{"compound": "HfFeSn", "space_group": "F-43m, No. 216", "method": "r²SCAN", "atomic volume [Å3/atom]": 20}
{"compound": "LiRaBiTe3", "space_group": "Cmcm, No. 63", "method": "r²SCAN+rVV10", "atomic volume [Å3/atom]": 34}
{"compound": "ThAgAsO", "space_group": "P4/nmm, No. 129", "method": "r²SCAN", "atomic volume [Å3/atom]": 18}
{"compound": "NaLa10Ru4Rh6Si10", "space_group": "I4/mmm, No. 139", "system": "no spin", "method": "r²SCAN", "atomic volume [Å3/atom]": 22}
{"compound": "ω-Ti", "method": "GGA-PBEsol", "atomic volume [Å3/atom]": 16, "experimental value": "Ti (P63/mmc): volume = 17.66 Å³/atom (diffraction)"}
{"compound": "Ta2MoO6", "space_group": "P-31m, No. 162", "method": "r²SCAN+U+rVV10", "atomic volume [Å3/atom]": 12}
{"compound": "Ir9(NH3)2(AsS)9", "space_group": "P21", "method": "rev-vdW-DF2", "atomic volume [Å3/atom]": 14}
{"compound": "HgZnGa3As3Se2", "space_group": "P1, No. 1", "method": "r²SCAN", "atomic volume [Å3/atom]": 24}
{"compound": "SrTiV2O8", "space_group": "C2/m, No. 12", "method": "r²SCAN", "atomic volume [Å3/atom]": 14}
{"compound": "Sc2Ti2N4H", "space_group": "Fd-3m, No. 227", "method": "r²SCAN", "atomic volume [Å3/atom]": 9}
{"compound": "BaHgS2", "space_group": "I4/mcm, No. 140", "method": "r²SCAN+rVV10", "atomic volume [Å3/atom]": 28, "experimental value": "BaHgS2 (Pmc21): volume = 27.86 Å³/atom (296 K, diffraction)"}
{"compound": "AlAsI4Br2", "space_group": "P-1, No. 2", "method": "r²SCAN+rVV10", "atomic volume [Å3/atom]": 37}
{"compound": "Th2Co2In", "space_group": "Immm, No. 71", "method": "r²SCAN", "atomic volume [Å3/atom]": 22}
{"compound": "BaPd", "space_group": "Pm-3m, No. 221", "method": "r²SCAN", "atomic volume [Å3/atom]": 29}
{"compound": "RbTl3V2O7", "space_group": "P3m1, No. 156", "method": "r²SCAN", "atomic volume [Å3/atom]": 18}
{"compound": "CsSc3Zr4N8", "space_group": "P2/m, No. 10", "method": "r²SCAN+rVV10", "atomic volume [Å3/atom]": 13}